formula; space group; case; expt.; theory; remark; result
intermetallic Ag4Cu2Al7In; Cm; long dopant–dopant distance; -; GGA-PBEsol; -; "density of states within about 0.4 eV of the Fermi energy 0.346 states/eV per atom; pair interaction energy (negative = attractive) -0.092 eV"
hafnium rhodium carbide (Hf2Rh6C); Fm-3m; (111) face, film thickness 9.2 Å; -; r²SCAN; -; "mean nearest-neighbor separation 2.178 angstrom; film thickness (nucleus to nucleus) 6.792 angstrom; shortest interatomic distance 1.979 angstrom"
intermetallic Nb8Pt; -; slab model of the (110) surface, approximately 14 Å thick, with Ta on the outermost Nb sites; -; GGA-PBEsol; -; work function 4.83 eV
BaNiAuP; P4/nmm; (101) surface, 3.7 Å film; -; PET-MAD-S 1.6 (machine-learned potential); -; surface energy 0.70 J m-2
CdZn2Se2Te; P3m1; (11-20) face, film thickness 4.2 Å; -; HISS+SOC; doubtful: it includes the strain energy of another functional's geometry; surface energy 0.25 J m-2
intermetallic Ba4CaInAl5; P-6m2; point defect In_Ca^0, supercell size: 44 atoms, reference: pure elements; -; HSE; doubtful: it includes the strain energy of another functional's geometry; ΔEf 0.49 eV
zirconium lead oxide (ZrPbO4); I4_1md; (110) face, film thickness 12.3 Å; -; GGA-PBEsol; -; surface energy 1.05 J m-2
intermetallic MoIrAl; -; slab model of the (001) surface, ~11 Å thick ({10-10} of the parent hexagonal lattice), outermost Al replaced by Cu; -; HISS; -; computed energy gap 0.00 eV
RuCoGa2; Fm-3m; -; -; PBEsol+SOC; -; density of states within about 0.2 eV of the Fermi energy 0.467 states/eV per atom
β-magnesium molybdate; -; point defect Zn_Mo (site 2 of 2), 1 in every 4 substituted; -; r²SCAN; doubtful: the cell isn't fully relaxed; substitutional energy 10.69 eV
KZn2BO3Br2; R32; point defect As_O, 1 in every 12 substituted; -; r²SCAN; -; "net spin magnetic moment per cell 1 μ_B; maximum local spin moment 0.247 μ_B"
potassium rhodium selenide (KRhSe2); P-3m1; (10-10) face, film thickness 6.6 Å; -; HSE; -; computed lowest direct band-gap energy E_dir 1.234 eV
intermetallic Co2CuPtNi3; P-1; -; -; MACE-MPA-0 (machine-learned potential); -; compression modulus 196 GPa
Mg2RuIn; P63/mmc; (0001) surface, 8.3 Å film; -; GGA-PBEsol; -; density of states within about 0.2 eV of the Fermi energy 0.596 states/eV per atom
intermetallic Mg14MnBi; P-6m2; point defect Cd_Mg (next to 2 Bi and 10 Mg), 1 in every 42 substituted; -; SevenNet-l3i5 (machine-learned potential); -; substitutional energy -0.10 eV
Sr2O5I; C2; (001) face, film thickness 5.6 Å; -; BEEF-vdW; doubtful: it includes the strain energy of another functional's geometry; surface energy 0.53 J m-2
lutetium(III) telluride; Fddd; (100) face, film thickness 8.4 Å; -; SG4; doubtful: it includes the strain energy of another functional's geometry; surface energy 0.72 J m-2
Hg3Zn2Se2Te3; Cm; (010) face, film thickness 4.3 Å; -; GGA-PBEsol; -; surface energy 0.18 J m-2
gadolinium scandate; P2_1/m; -; GdScO3 (Pnma): volume = 12.47 Å³/atom (diffraction); MACE-MPA-0 (machine-learned potential); -; volume 14.7 Å³/atom
Cu2HgSiSeSTe2; Cm; -; -; DFT-LDA; doubtful: it includes the strain energy of another functional's geometry; energy relative to the composition-weighted average of Cu2HgSiS2Te2 and Cu2HgSiSe2Te2 in their Fmm2 forms 3.428 meV atom⁻¹
Y2Rh3Ge; R-3m; -; a = 5.552, c = 11.82 Å (X-ray diffraction); r²SCAN; -; "cell parameter a 5.571 angstrom; lattice constant c 11.82 angstrom"
Mo3Cr; Pm-3n; Co substituting for Cr, 1 in 8; -; DFT-LDA; doubtful: it includes the strain energy of another functional's geometry; substitutional energy -0.16 eV
Pt4SSe4Te3; Pm; point defect V_Pt^0 (site 3 of 4), supercell size: 24 atoms, reference: pure elements; -; r²SCAN+rVV10; -; ΔEf 2.76 eV
intermetallic V2W5Mo5; C2/m; point defect Vac_V^0, calculated in a cell of 36 atoms; -; HSE; -; density of states within about 0.4 eV of the Fermi energy 0.415 states/eV per atom
Sc2CrPt9; P4/mmm; Ta substituting for Sc, 1 in 4; -; BEEF-vdW; doubtful: it includes the strain energy of another functional's geometry; substitutional energy 1.00 eV
indium aluminum telluride (InAlTe3); R3m; -; -; BEEF-vdW; doubtful: the result may have an error that comes from the set-up or the analysis; density of states within about 0.4 eV of the Fermi energy 0.350 states/eV per atom
Sr3NBi; P6_3/mmc; -; -; r²SCAN+SOC; doubtful: it includes the strain energy of another functional's geometry; formation energy -1.04 eV/atom
silver copper oxide (AgCu2O4); C2/c; point defect N_O, 1 in every 16 substituted; -; SevenNet-0 (machine-learned potential); -; substitutional energy 3.31 eV
barium tantalum oxide (Ba2Ta2O7); C2/m; -; -; GGA-PBEsol; -; "direction-averaged hole mass mh (harmonic mean) 2.429 mₑ; Hill-averaged shear modulus GH 15.56 GPa; Young's modulus (Voigt–Reuss–Hill average) 42.69 GPa; ν (Hill average) 0.372; longitudinal sound speed in the polycrystalline material 3.684 km s⁻¹"
Y2Ni4SnGe3; P-4m2; neutral Ge-on-Ni antisite (site 2 of 3), 30-atom cell; -; rVV10; -; density of states within about 0.4 eV of the Fermi energy 0.487 states/eV per atom
intermetallic NiCu3; Pmmn; (001) face, film thickness 17.2 Å; -; rev-vdW-DF2; doubtful: it includes the strain energy of another functional's geometry; surface energy 1.73 J m-2
intermetallic Ca8Pt5Au; I-4; -; -; r²SCAN; -; density of states within about 0.4 eV of the Fermi energy 0.383 states/eV per atom